crystal & symmetry & system & theory & remark & highest phonon wavenumber at q = 0 (without LO–TO splitting) [cm⁻¹] & experiment \\
\hline
HfS2 (hafnium disulphide) & No. 186 & - & rVV10 & without LO-TO splitting & 321 & HfS2 (P-3m1): highest zone-centre phonon = 336 cm⁻¹ (single crystal, Raman scattering) \\
TiGe2 (titanium digermanide) & No. 139 & on the lattice of WGe2 & PBEsol & without LO-TO splitting & 240 & - \\
MnRh2Al & No. 225 & - & HISS & without LO-TO splitting & 291 & - \\
Al8P4As3Sb & No. 156 & - & PBEsol & without LO-TO splitting & 454 & - \\
NbIr2Ga & I4/mmm & - & MACE-MPA-0 (machine-learned potential) & without LO-TO splitting & 209 & - \\
Pb3Se2Te & P21/m & - & PBEsol & without LO-TO splitting & 140 & - \\
Sr2LaTaO6 & C2/m & - & PBEsol & without LO-TO splitting & 766 & - \\
SiHF3 & Cmc21 & at 4.5 GPa & SevenNet-0+D3(BJ) (machine-learned potential) & without LO-TO splitting & 2647 & - \\
Ru2CoAl4 & No. 166 & -2% uniaxial strain along [11-20] & PBEsol & without LO-TO splitting & 367 & - \\
Ba3AsBr3 & Pm-3m & - & PET-OMat-S (machine-learned potential) & without LO-TO splitting & 107 & - \\
HfAgCu4 & F-43m & - & HSE06 & without LO-TO splitting & 317 & - \\
RhIn2 & No. 225 & - & PET-OMAD-S (machine-learned potential) & without LO-TO splitting & 163 & - \\
KNa2ZnH5 & Immm & - & PBEsol & without LO-TO splitting & 1268 & - \\
GaAl2B2N5 & No. 44 & - & PET-OMat-S (machine-learned potential) & without LO-TO splitting & 962 & - \\
TaPt2 & No. 71 & - & MACE-MPA-0 (machine-learned potential) & doubtful: it relaxed to a cell whose proportions differ from the given one's by over 8%; without LO-TO splitting & 163 & - \\
AgAl4 & No. 166 & +2% uniaxial strain along [11-20] & r2SCAN & without LO-TO splitting & 344 & - \\